Simulation summary

CsNi2F6 [Fd-3m] / r²SCAN+U / ΔE_f -2.37 eV/atom
Fe1 Mn2 O6 W1 [P1, #1] / r²SCAN+U / ΔE_f -2.01 eV/atom
Na2LiAuS2 [Ibam] / r²SCAN / ΔE_f -1.08 eV/atom
inverse spinel Mg₂TiO₄ [Imma, #74] / r²SCAN / ΔE_f -3.14 eV/atom [experiment: Mg2TiO4 (Fd-3m): formation enthalpy = -2164 kJ/mol (298 K)]
Cs4BaAs2 [C2/c] / GGA-PBE / ΔE_f -0.47 eV/atom
Ba2 Sb1 Te1 [I4₁/amd, #141], no spin / r²SCAN / ΔE_f -1.50 eV/atom
K4 S3 Zn1 [Cm, #8] / r²SCAN / ΔE_f -1.21 eV/atom
Tl2Ag3InTe4 [P-3m1] / r²SCAN+rVV10 / ΔE_f -0.25 eV/atom
famatinite Cu₃SbS₄ [I-42m, #121] / r²SCAN / ΔE_f -0.31 eV/atom [experiment: formation enthalpy = -248 kJ/mol, or -0.321 eV/atom (powder, 298 K, EMF)]
Bi2MnO6 [P-31m] / r²SCAN+rVV10 / ΔE_f -1.18 eV/atom
Ba1 Cl6 Os1 [P-1, #2] / r²SCAN+rVV10 / ΔE_f -1.52 eV/atom
Cl1 Cs1 Mn2 O7 V2 [Pma2, #28] / r²SCAN+U / ΔE_f -2.31 eV/atom